formula & space group & system & theory & remark & result & experimental value \\
\hline
Ag2 Mg1 Se4 Sn1 & P-42m & - & r2SCAN & - & bulk elastic modulus 49 GPa & - \\
Se3 Sn1 & C2/m & - & r²SCAN+rVV10 & - & magnetization M 0.00 μB/atom & - \\
CaMo2O4 & Fd-3m & double counting: following, bands: r2scan, kelvin: 600 & r²SCAN+DMFT at 600 K & - & proportion of states on the magnetic ions at the poorer edge of the DMFT band gap, defined as 0 if the gap is absent or set by a broad band 85 % & - \\
Ge3Te4 & R-3m & - & r2SCAN & - & mass per unit volume 6.16 g cm⁻³; E_compound − E_competing phases 49 meV atom⁻¹; cohesive energy (E_coh) 2.97 eV atom⁻¹; total density of states (TDOS) at EF 0.62 per eV per atom & - \\
Ba1 Cu2 O4 Sr1(100) surface & P4/mmm & - & r2SCAN & - & specific surface energy 0.92 J m⁻² & - \\
O7 P2 Si1 & P21/c & - & r²SCAN+rVV10 & - & ΔEf -2.51 eV atom⁻¹ & - \\
Zn5In2Te8 & P2 & (001) surface & r²SCAN+rVV10 & - & specific surface energy 0.48 J m⁻² & - \\
As1 Mg1 P1 Si1 & I212121 & - & r2SCAN & - & theoretical minimum direct energy gap 1.56 eV & - \\
ordered InAs0.25P0.75 & I-42m & - & AFQMC on the volume (with the RPA's size correction) & - & AFQMC atomic volume 25.95 A^3/atom; AFQMC volume correction -1.7 %; auxiliary-field QMC bulk modulus B 77.3 GPa & - \\
Ir2 O7 Y2 & Fd-3m & spin-unpolarized & r2SCAN & - & average volume per atom 11.9 A^3/atom & - \\
La2 O7 Pt2 & Fd-3m & - & r2SCAN & - & theoretical band-gap energy 1.25 eV & - \\
triclinic CuWO4 & - & - & r2SCAN & - & average volume per atom 11.1 A^3/atom & volume 11.10 Å³/atom (diffraction) \\
SrC4H4O6·H2O & P21 & - & diffusion Monte Carlo on cohesion (with LDA's fixed nodes) & - & DMC atomization energy per atom 4.85 eV atom⁻¹ & - \\
8H-SiC(11-21) surface & - & - & r2SCAN & may be polar & specific surface energy 3.39 J m⁻² & SiC (hexagonal, P63mc): mean surface energy 3 J/m² \\
Co1 Na1 O8 S2 & C2/m & spin-unpolarized & r²SCAN+rVV10 & - & bulk elastic modulus 62 GPa & - \\
MnCo4Pb6 & Cm & - & r2SCAN & - & mass per unit volume 10.85 g cm⁻³; E_compound − E_competing phases 381 meV atom⁻¹; cohesive energy (E_coh) 3.21 eV atom⁻¹; total density of states (TDOS) at EF 0.45 per eV per atom & - \\
C1 Ge1 Mn2 Y1(100) surface & Cmcm & - & r2SCAN & - & specific surface energy 1.82 J m⁻² & - \\
Cr1 O7 P2(001) surface & P21 & - & r2SCAN & - & E_vac − E_VBM 8.93 eV & - \\
Ca1 H2 S2(010) surface & Pnnm & - & r2SCAN & - & specific surface energy 0.40 J m⁻² & - \\
Ba1 Ga4 & I4/mmm & - & r2SCAN & - & mass per unit volume 6.17 g cm⁻³; E_compound − E_competing phases -121 meV atom⁻¹; cohesive energy (E_coh) 3.19 eV atom⁻¹; total density of states (TDOS) at EF 0.25 per eV per atom & - \\
Al1 C3 Ti4 & P63/mmc & - & the RPA on the bulk modulus (on r²SCAN's orbitals) & - & bulk modulus in the random-phase approximation 176 GPa & - \\
Hf1 Mo1 V1(031) surface & Imma & - & r2SCAN & - & specific surface energy 2.82 J m⁻² & - \\
Ag3Ni3TeO8 & C2/m & - & r2SCAN & the magnetic order is undecided & magnetization M 0.08 μB/atom & - \\
Dy1 Ni1 Zn1 & P-62m & - & r2SCAN & - & shear modulus 34 GPa; E-modulus 91 GPa & - \\